Calculated properties

| Formula | Symmetry | Case | experiment | Functional | Remark | Result |
|---|---|---|---|---|---|---|
| La$_2$Mn$_2$Al$_2$C | C2/m | spins ferromagnetic | - | r2SCAN | doubtful: it includes the strain energy of another functional's geometry | formation energy -0.24 eV per atom |
| Zr$_4$NiGaN$_2$ | P$\bar{6}$m2 | -0.75% biaxial strain in the (0001) plane | - | r2SCAN | - | volume 15.4 Å³ per atom |
| BiF$_3$ | P6$_3$/mmc | at 2.5 GPa | BiF3 (Fm-3m) at ambient pressure: volume = 12.10 Å³/atom (295 K, diffraction) | r2SCAN | - | volume 12.7 Å³ per atom |
| In$_4$HgS$_3$ | P2/c | - | - | HSE06 | doubtful: it includes the strain energy of another functional's geometry | formation energy -0.32 eV per atom |
| Hf$_5$MnRh$_4$ | P4/mmm | - | - | HSE06 | - | formation energy -0.74 eV per atom |
| CdHg2ZnTe4 | I-4 | - | - | PBEsol | - | volume 32.7 Å³ per atom |
| Cs$_2$Rb$_2$KCuBi$_2$ | R$\bar{3}$m | - | - | M06-HF | - | calculated band gap 4.73 eV |
| Cd$_2$Mn$_2$SSe$_3$ | P1 | +2.4% uniaxial strain along [001], other dimensions held | - | AK13 | - | net magnetic moment 0.00 μB per atom |
| CoAgCu3 | R3m | - | - | r2SCAN | - | density of states within about 0.2 eV of the Fermi level 0.423 states/eV per atom; spin polarisation near the Fermi level -33.94 %; largest spin moment on one atom 1.958 μB |
| InGa4P2As3 | Imm2 | -1% uniaxial strain along [010] | - | PET-OMat-S (machine-learned potential) | - | energy relative to the unstrained cell 0.754 meV/atom; uniaxial stress, positive in tension -1.054 GPa |
| Zr3NbMg2C2 | P3m1 | - | - | HSE06 | without LO-TO splitting | highest zone-center phonon frequency 601 cm⁻¹ |
| Fe$_6$ZnGe | P4/mmm | - | - | GAM | - | density of states within about 0.2 eV of the Fermi level 0.713 states/eV per atom; spin polarisation near the Fermi level -44.97 %; largest spin moment on one atom 2.744 μB |
| Ru$_7$Ni$_3$ | C2/m | - | - | SevenNet-l3i5 (machine-learned potential) | - | bulk modulus 247 GPa |
| MnTiF$_6$ | Fm$\bar{3}$m | - | - | TASK | - | largest spin moment on one atom 4.687 μB |
| CdScPdNi | P42/mmc | - | - | AM05 | - | density of states within about 0.4 eV of the Fermi level 0.629 states/eV per atom |
| Ir$_3$Pd$_5$ | C2/c | - | - | vdW-DF2 | - | volume 16.5 Å³ per atom |
| ZnTiN2 | I41/amd | - | - | PET-MAD-S 1.6 (machine-learned potential) | - | volume 9.8 Å³ per atom |
| Sn4PbSe5 | I4/m | - | - | SG4 | - | volume 26.5 Å³ per atom |
| Mg$_2$Pb$_3$S$_3$Se$_2$ | R$\bar{3}$m | - | - | HSE06 | - | calculated band gap 1.02 eV |
| GeTiO3 | P4mm | - | - | LAK | - | median energy of the optical transitions 6.821 eV |
| V$_2$MnSn$_5$Si | C2 | +3.6% biaxial strain in the (001) plane, other dimensions held | - | PBEsol | doubtful | net magnetic moment 0.13 μB per atom |
| K2Zr2O5 | C2/m | on the lattice of K2Ti2O5 | - | HSE06 | - | calculated band gap 5.52 eV |
| MnCoZrSi$_2$ | I$\bar{4}$m2 | - | - | r2SCAN | doubtful | volume 14.4 Å³ per atom |
| Sn$_2$SSe$_3$ | Cm | Cm order with 50% unlike pairs | - | r2SCAN+D3(BJ)-ATM | - | volume 32.4 Å³ per atom |